Task: estimate the SevenNet-0 (machine-learned potential) result for HfSc2Te4 in Cmmm.
Answer: lowest zone-center optical phonon frequency (negative if imaginary) -35.73 cm⁻¹

Q: What does OFR2 give for AuLa2O2 in I4/mmm?
A: The formation energy per atom is -2.66 eV atom⁻¹.

Task: estimate the r2SCAN result for RuNb2 in Fmmm (remark: doubtful).
Answer: lattice constant c 9.681 Å

Task: estimate the PBEsol result for IrSnF6 in R-3 (keeping the PbIrF6 lattice) (remark: without LO-TO splitting).
Answer: maximum zone-center phonon frequency (no LO-TO splitting) 532 cm⁻¹

Task: estimate the r2SCAN result for AuK2H in R-3m.
Answer: formation energy per atom -0.25 eV atom⁻¹

Task: estimate the PBEsol result for PbYGe in Pm.
Answer: calculated energy gap 0.00 eV

Task: estimate the PET-MAD-S 1.6+D3(BJ) (machine-learned potential) result for Na3SbS4 in I-43m.
Answer: mean atomic volume 22.1 Å³/atom
Measurements on Na3SbS4 (P-421c) find a volume of 23.39 Å³/atom (diffraction).

Task: estimate the rVV10 result for MnTiTe4 in P-3m1 ([11-20], [0001] shear strain component = +2.25%).
Answer: lowest zone-center optical phonon frequency (negative if imaginary) 21.88 cm⁻¹